AM05 gives Al2VSbO8 (#156) (2:2 superlattice) (remark: doubtful: it includes the strain energy of another functional's geometry) an E_f of -2.16 eV/atom.
DFT-PBEsol gives HgZnTe2 (#156) a crystal density of 6.917 g/cm³, a mean distance to the closest neighbouring atom of 2.687 Å, a unit-cell parameter a of 4.438 Å, a c lattice constant of 7.336 Å and an average distance d_avg from Hg to the 4 nearest atoms of 2.793 Å.
r2SCAN+D3(BJ) gives a sheet of InGaSSe (two layers, parallel, S over Se) a calculated band gap E_g of 1.74 eV.
MACE-MPA-0 (machine-learned potential) gives InNaO (#123) an E_f of -1.05 eV/atom.
SevenNet-l3i5 (machine-learned potential) gives Mg6O4SeS (#164) (1:1 superlattice) a V/N of 12.9 A^3/atom.
optB88-vdW gives PdCuSnBi (#156) a V/N of 22.3 A^3/atom.
DFT-PBEsol gives C15 YIr2 an E_f of -0.80 eV/atom. In experiments on YIr2 (Fd-3m), the formation enthalpy is -178.2 kJ/mol (powder, direct synthesis calorimetry at 1473 K).
DFT-PBE gives Zr2CN (#187) (remark: doubtful: it includes the strain energy of another functional's geometry) an E_f of -1.33 eV/atom.
DFT-PBEsol gives CdHgZn2S2Se2 (P3m1) (1 + 1 superlattice) an effective mass of electrons of 0.07 m₀.
PBE+D3(BJ) gives a sheet of AsSbSe2Te (two layers, turned 180°, Se over Te) a calculated smallest valence-to-conduction band gap at the same k-point of 0.545 eV.
DFT-PBEsol gives Hf4CN (I-4m2) a V/N of 15.7 A^3/atom.
PET-OMAD-S (machine-learned potential) predicts that Sc2AlGaN4 (#156) (1:1 superlattice) has a G_VRH of 61.91 GPa, an E_Hill of 164.3 GPa, a single-crystal elastic constant C11 of 258.4 GPa, a single-crystal elastic constant C12 of 118.0 GPa, a single-crystal elastic constant C13 of 119.1 GPa and a single-crystal elastic constant C33 of 203.0 GPa.
revPBE predicts that GaAlO3 (#8) has a calculated band gap E_g of 2.82 eV. Measurements on GaAlO3 (alloy, R-3c) find a band gap of 6.45 eV (film, XPS energy-loss onset).
PBE+D3(BJ) gives a 2D sheet of hafnium(IV) selenide (bilayer, one layer rotated by 180°, Se directly above Hf) an adhesion energy between the two layers of 0.389 J/m^2.
DFT-PBE gives a sheet of VTe2 an ionization energy of 5.02 eV.
DFT-HSE06 predicts that a 2D sheet of molybdenum(IV) telluride (untwisted bilayer, Te facing a hollow of the other layer) has a calculated band gap E_g of 1.48 eV.
DFT-PBEsol gives Sn2TeS3 (C2) an E_f of -0.24 eV/atom.
DFT-PBEsol predicts that InGaPBi (P3m1) has a calculated band gap E_g of 0.00 eV.
LDA (VWN) gives a sheet of WS2 (two layers, parallel, S over S) a calculated band gap E_g of 1.60 eV.
rSCAN gives a 2D sheet of ZrSeTe (bilayer, one layer rotated by 180°, Se directly above Te) (remark: doubtful) a work function φ of 5.08 eV.
GW (G0W0@PBE) predicts that Al2AsP (#156) (1:1 superlattice) has a calculated band gap E_g of 2.42 eV.
DFT-PBEsol predicts that CdMgAsI (#160) has a crystal density of 4.359 g/cm³, a mean distance to the closest neighbouring atom of 2.631 Å, a unit-cell parameter a of 4.461 Å, a c lattice constant of 22.45 Å and a nearest-neighbor distance averaged over Mg atoms of 2.506 Å.
DFT-PBE predicts that cubic strontium zirconium trioxide has an effective mass of electrons of 0.49 m₀.
DFT-r2SCAN gives NiCuIn (#156) a density of states N(E) averaged over approximately E_F ± 0.4 eV of 0.591 states/eV per atom.
DFT (LDA) gives InGaB2P2Sb2 (#156) (3:3 superlattice) an E_f of 0.07 eV/atom.
PBE+D3(BJ) predicts that a sheet of Sb2Se2Te has an E_f of -0.15 eV/atom.
MACE-MPA-0 (machine-learned potential) predicts that YLuO3 (#156) (3:3 superlattice) has an E_f of -3.70 eV/atom.
DFT-PBEsol gives Ru2Co2Zn2SiGe (#115) (2:2 superlattice) a crystal density of 9.501 g/cm³, a mean distance to the closest neighbouring atom of 2.494 Å, a unit-cell parameter a of 4.084 Å, a c lattice constant of 11.55 Å, an average distance d_avg from Ge to the 8 nearest atoms of 2.517 Å and an average distance d_avg from Si to the 8 nearest atoms of 2.486 Å.
PBE0 gives wurtzite mercury(II) selenide (remark: doubtful: the k-mesh, or the interpolation on it, may be too coarse) a calculated band gap E_g of 0.67 eV. In experiments on HgSe (F-43m), the band gap is 0.0 eV (zero-gap material).
DFT-PBE gives GaAlSbAs (#7) (2:2 superlattice) an average distance d_avg from Sb to the 4 nearest atoms of 2.667 Å and an average distance d_avg from As to the 4 nearest atoms of 2.518 Å.
SevenNet-0 (machine-learned potential) gives Li2MgAg (#123) (1:1 superlattice) an E_f of -0.17 eV/atom.
DFT-PBEsol gives a 2D sheet of HgGeSe2 (180°-twisted bilayer with Se in the hollow position) a density of states N(E) averaged over approximately E_F ± 0.2 eV of 0.197 states/eV per atom.